DFT results

Experimentally, BiI (C2/m) has a volume of 39.78 Å³/atom (diffraction). PBE+D3(BJ) predicts that beta-BiI (C2/m, #12) (started as C2/m (form 1)) has a V/N of 39 Å³ per atom.